DFT results

Compound & Symmetry & Case & measured & Method & Remark & Result \\
\hline
triclinic C$_4$H$_5$N$_3$O$_2$ & P1, triclinic & at p = 8 GPa & C4H5N3O2 (P1): a = 3.898, b = 5.723, c = 6.267 Å (single crystal, 104.8 K, single-crystal X-ray diffraction, on the paper's own axes) & HSE06+D3 & - & lattice constant a 3.397 Å; lattice constant b 5.270 Å; lattice constant c 5.985 Å; density 2.035 g/cm³; mean distance to the nearest neighbour 1.164 Å; shortest distance from C to its first shell of neighbours 1.073 Å \\
tetragonal ordered PbSe$_{0.5}$Te$_{0.5}$ & P4/mmm, tetragonal & - & - & HSE & - & lattice constant a 4.493 Å; lattice constant c 6.357 Å; density 8.035 g/cm³; mean distance to the nearest neighbour 3.177 Å \\
B2 IrAl & Pm$\bar{3}$m, cubic & biaxially strained by +1.5% in the (111) plane & unstrained IrAl (Pm-3m): a = 2.987 Å; unstrained IrAl (Pm-3m): density = 13.709 g/cm³ (X-ray) & r²SCAN & - & lattice constant a 3.014 Å; density 13.29 g/cm³; mean distance to the nearest neighbour 2.567 Å; shortest distance from Al to its first shell of neighbours 2.567 Å; longest distance from Al to its first shell of neighbours 2.625 Å; strain normal to the (111) plane -0.978 % \\
Nb2Fe3Co & P63/mmc & at 8 GPa & - & GGA-PBEsol & - & lattice constant a 4.639 Å; lattice constant c 7.712 Å; density 9.525 g/cm³; mean distance to the nearest neighbour 2.440 Å; shortest distance from Co to its first shell of neighbours 2.361 Å; longest distance from Co to its first shell of neighbours 2.361 Å \\
monoclinic PdSiSe$_3$ & C2/m, monoclinic & - & - & r²SCAN+rVV10 & - & lattice constant a 14.63 Å; lattice constant b 3.581 Å; lattice constant c 9.490 Å; density 5.152 g/cm³; mean distance to the nearest neighbour 2.322 Å; β of the conventional cell 105.6 ° \\
tetragonal Ru$_3$Co$_2$ & I4/mmm, tetragonal & uniaxial strain ∥ [001]: -2.4% & - & GGA-PBEsol & - & lattice constant a 2.638 Å; lattice constant c 17.37 Å; density 11.57 g/cm³; mean distance to the nearest neighbour 2.502 Å; shortest distance from Co to its first shell of neighbours 2.413 Å; longest distance from Co to its first shell of neighbours 2.638 Å \\
tetragonal ordered Cd$_{0.2}$Hg$_{0.8}$Se & I$\bar{4}$, tetragonal & - & - & r²SCAN & - & lattice constant a 9.775 Å; lattice constant c 6.182 Å; density 7.364 g/cm³; mean distance to the nearest neighbour 2.670 Å; shortest distance from Se to its first shell of neighbours 2.661 Å; longest distance from Se to its first shell of neighbours 2.682 Å \\
rhombohedral Sr$_2$CoGe & R3m, rhombohedral & uniaxial strain ∥ [0001]: -2% & - & r²SCAN & - & lattice constant a 4.156 Å; lattice constant c 24.33 Å; density 4.200 g/cm³; mean distance to the nearest neighbour 2.785 Å; shortest distance from Sr to its first shell of neighbours 3.171 Å; longest distance from Sr to its first shell of neighbours 3.173 Å \\
MnP-type rhodium monoarsenide & - & uniaxial strain ∥ [001]: +0.8% & RhAs (Pnma): a = 5.62, b = 3.58, c = 6 Å (diffraction, on the paper's own axes); unstrained RhAs (cherepanovite, Pnma): density = 9.72 g/cm³ & r²SCAN & - & lattice constant a 5.665 Å; lattice constant b 3.603 Å; lattice constant c 6.142 Å; density 9.422 g/cm³; mean distance to the nearest neighbour 2.426 Å; shortest distance from As to its first shell of neighbours 2.426 Å \\
monoclinic Hf$_2$Co$_3$Ni$_4$ & C2/m, monoclinic & biaxially strained by -2.4% in the (010) plane & - & r²SCAN & - & lattice constant a 4.486 Å; lattice constant b 8.267 Å; lattice constant c 6.163 Å; density 11.62 g/cm³; mean distance to the nearest neighbour 2.387 Å; shortest distance from Ni to its first shell of neighbours 2.335 Å \\
tetragonal Pd$_6$NiAu & P4/mmm, tetragonal & spin-paired calculation & - & r²SCAN & - & lattice constant a 3.907 Å; lattice constant c 7.739 Å; density 12.57 g/cm³; mean distance to the nearest neighbour 2.702 Å \\
triclinic C$_{20}$H$_{12}$N$_4$NiS$_8$ & P$\bar{1}$, triclinic & - & - & rVV10 & - & lattice constant a 5.792 Å; lattice constant b 7.689 Å; lattice constant c 13.22 Å; density 1.849 g/cm³; mean distance to the nearest neighbour 1.310 Å; shortest distance from C to its first shell of neighbours 1.093 Å \\
C40 niobium disilicide & P6$_4$22, hexagonal & - & a = 4.785, c = 6.576 Å (CrSi2 type (C40), X-ray diffraction), density = 5.7 g/cm³ (hexagonal, 298 K) & r²SCAN & - & lattice constant a 4.796 Å; lattice constant c 6.579 Å; density 5.668 g/cm³; mean distance to the nearest neighbour 2.576 Å; shortest distance from Nb to another atom 2.613 Å \\
WNb6 & I4/mmm & - & - & r²SCAN & - & lattice constant a 3.271 Å; lattice constant c 23.06 Å; density 9.981 g/cm³; mean distance to the nearest neighbour 2.828 Å \\
RhCu7 & Fm-3m & - & - & r²SCAN & - & lattice constant a 7.233 Å; density 9.616 g/cm³; mean distance to the nearest neighbour 2.557 Å; shortest distance from Rh to its first shell of neighbours 2.557 Å; longest distance from Rh to its first shell of neighbours 2.557 Å \\
NbW2Mo4 & C2/m & - & - & r²SCAN & - & lattice constant a 18.27 Å; lattice constant b 4.494 Å; lattice constant c 2.752 Å; density 12.48 g/cm³; mean distance to the nearest neighbour 2.725 Å; β of the conventional cell 95.74 ° \\
tetragonal Cs$_2$TeO$_2$F$_4$ & I4/mmm, tetragonal & at p = 1 GPa & - & HSE & doubtful: two programs disagree under PBEsol & lattice constant a 6.197 Å; mean distance to the nearest neighbour 2.165 Å; shortest distance from F to its first shell of neighbours 1.938 Å; longest distance from F to its first shell of neighbours 1.938 Å; change in volume -5.655 % \\
trigonal In$_2$Al$_4$As$_5$Bi & P3m1, trigonal & biaxially strained by -0.75% in the (0001) plane & - & HSE & - & lattice constant a 4.146 Å; lattice constant c 20.74 Å; density 4.954 g/cm³; mean distance to the nearest neighbour 2.509 Å; shortest distance from Bi to its first shell of neighbours 2.638 Å; longest distance from Bi to its first shell of neighbours 2.725 Å \\
cubic K$_2$TaBr$_6$ & Fm$\bar{3}$m, cubic & - & - & r²SCAN & - & lattice constant a 10.48 Å; density 4.261 g/cm³; mean distance to the nearest neighbour 2.814 Å; shortest distance from K to its first shell of neighbours 3.706 Å; longest distance from K to its first shell of neighbours 3.706 Å \\
monoclinic WMoRuCo$_5$ & C2, monoclinic & uniaxial strain ∥ [010]: -1.6% & - & r²SCAN & - & lattice constant a 9.713 Å; lattice constant b 8.761 Å; lattice constant c 6.601 Å; density 12.06 g/cm³; mean distance to the nearest neighbour 2.475 Å; shortest distance from Ru to its first shell of neighbours 2.464 Å \\
Cd4Pd2GaAl & P-6m2 & +1.2% biaxial strain in the (0001) plane & - & r²SCAN & - & lattice constant a 4.454 Å; lattice constant c 8.731 Å; density 8.406 g/cm³; mean distance to the nearest neighbour 2.719 Å; shortest distance from Pd to its first shell of neighbours 2.571 Å; longest distance from Pd to its first shell of neighbours 2.982 Å \\
tetragonal CrNi$_2$Al$_3$ & P4/mmm, tetragonal & - & - & r²SCAN & not the ground state & lattice constant a 2.888 Å; lattice constant c 8.983 Å; density 5.548 g/cm³; mean distance to the nearest neighbour 2.511 Å; shortest distance from Cr to its first shell of neighbours 2.624 Å; longest distance from Cr to its first shell of neighbours 3.072 Å \\
rhombohedral potassium trichloride (KCl$_3$) & R$\bar{3}$m, rhombohedral & - & - & GGA-PBEsol & doubtful & lattice constant a 5.049 Å \\
orthorhombic Hf$_3$InP & Cmcm, orthorhombic & uniaxial strain ∥ [010]: +2.4% & - & r²SCAN & - & lattice constant a 3.545 Å; lattice constant b 12.14 Å; lattice constant c 9.703 Å; density 10.83 g/cm³; mean distance to the nearest neighbour 2.594 Å; shortest distance from Hf to its first shell of neighbours 2.472 Å \\